Fe2(SO4)3 (R-3): calculated and measured properties

### Volume
| source | value | notes |
|---|---|---|
| MACE-MPA-0 (machine-learned potential) | 13.65 Å³/atom | calculated |
| r2SCAN meta-GGA | 12.94 Å³/atom | calculated |
| DFT (PBEsol) | 13.03 Å³/atom | calculated |
| r2SCAN+rVV10 | 12.67 Å³/atom | calculated |
| r2SCAN+U | 12.94 Å³/atom | calculated |
| expt. | 12.75 Å³/atom | diffraction |

### Formation energy
| source | value | notes |
|---|---|---|
| r2SCAN+rVV10 | -1.542 eV/atom | calculated |
| DFT (PBEsol) | -1.388 eV/atom | calculated |
| r2SCAN+U | -1.604 eV/atom | calculated |
| r2SCAN meta-GGA | -1.505 eV/atom | calculated |
| expt. | -2583 kJ/mol, or -1.5748 eV/atom | formation enthalpy, 298.15 K |
| expt. | -2580.3 kJ/mol, or -1.5731 eV/atom | formation enthalpy, hexagonal, 298 K |

### Density
| source | value | notes |
|---|---|---|
| r2SCAN meta-GGA | 3.02 g/cm³ | calculated |
| r2SCAN+rVV10 | 3.08 g/cm³ | calculated |
| r2SCAN+U | 3.02 g/cm³ | calculated |
| DFT (PBEsol) | 2.996 g/cm³ | calculated |
| expt. | 3.1 g/cm³ | rhombohedral, 298 K |
| expt. | 3.097 g/cm³ | - |